* tantalum(IV) sulfide, free-standing 2D crystal, under an in-plane biaxial strain of +1%: PBE work function Φ 5.93 eV
* Cu2HgBr4 (I-42m): GFN1-xTB (tight binding) electron band mass 0.39 m_0
* Hg2BiCl (#160): revPBE+D3(BJ) atomic volume 32.9 A^3/atom
* Pb2Ge2Se2TeS (#6): rVV10 directionally averaged hole effective mass (harmonic mean) 0.342 m_0
* In3GaAl2P6 (#156), [11-20]–[0001] shear strain: +1.12%: LDA directionally averaged hole effective mass (harmonic mean) 0.238 m_0, strain energy 0.312 meV per atom, shear stress τ 0.398 GPa
* FeNi5O8 (#166): r2SCAN largest single-site spin moment (m_max) 3.950 Bohr magnetons
* SrHfRu4Si4 (#12), under biaxial strain of +0.8% in the (010) plane: PBEsol electronic DOS in a window of about ±0.2 eV centered on the Fermi energy 0.500 states/eV per atom, strain energy 1.610 meV per atom, average in-plane stress (σxx + σyy)/2 (tensile > 0) 1.987 GPa
* L12 Pt3Ga: PBEsol softest optical mode frequency at q = 0 (negative if unstable) 94.49 1/cm
* CaFCl (#194), under biaxial strain of +2% in the (11-20) plane: PBE+D3(BJ) calculated band gap 5.64 eV
* HfWNi2 (#47): PBEsol atomic volume 14.0 A^3/atom
* Ba2CdGeO5 (#25), at p = 6 GPa: r2SCAN longest O–neighbour distance in the first coordination sphere 2.142 Å, relative change in volume ΔV/V0 -6.293 %
* ordered SnSe1.25S0.75 (#8): LAK (remark: doubtful: it includes the strain energy of another functional's geometry) formation energy -0.39 eV atom⁻¹
* matlockite-type BaFCl (#129), under uniaxial strain of +0.5% in the [110] direction: HSE06@PBE calculated minimum direct energy gap 6.877 eV
* ordered Ge0.375Si0.625 (#35), under uniaxial strain of -1.6% in the [010] direction: r2SCAN longest Si–neighbour distance in the first coordination sphere 2.396 Å, mean strain normal to the load axis 0.305 %
* Pb2SbAuTe5 (#156): PBE (remark: doubtful: it includes the strain energy of another functional's geometry) formation energy -0.14 eV atom⁻¹
* Li3Ti8O16 (#115): optB88-vdW electronic DOS in a window of about ±0.4 eV centered on the Fermi energy 0.291 states/eV per atom
* Ruddlesden-Popper barium orthostannate, under biaxial strain of -3% in the (110) plane: PBEsol strain energy 22.49 meV per atom, average in-plane stress (σxx + σyy)/2 (tensile > 0) -7.571 GPa
* D022 TaAl3 (I4/mmm): PW91 formation energy -0.32 eV atom⁻¹ [lab value: formation enthalpy = -26.1 kcal/mol, or -0.283 eV/atom (298 K)]
* MgCd5S6 (#156), with the lattice vectors of MgCd5Se6: HSE06@PBE calculated band gap 1.94 eV
* InAlS3 (#194), +1% strain along the [11-20] axis, no transverse cell relaxation: PBEsol softest optical mode frequency at q = 0 (negative if unstable) 21.48 1/cm
* FeCo2Si (Fm-3m), +1% biaxial strain in the (001) plane, other dimensions held: PBEsol magnetic moment 1.33 μB/atom [lab value: unstrained FeCo2Si (Fm-3m): saturation moment per atom = 1.48 μB (1.8 K, SQUID magnetometry)]
* yttrium palladium borocarbide (#139): AM05 formation energy -0.53 eV atom⁻¹
* Pb3SeTe2 (#164): MACE-MPA-0 (machine-learned potential) atomic volume 33.6 A^3/atom
* MgCoAu (#38): SevenNet-0 (machine-learned potential) formation energy -0.10 eV atom⁻¹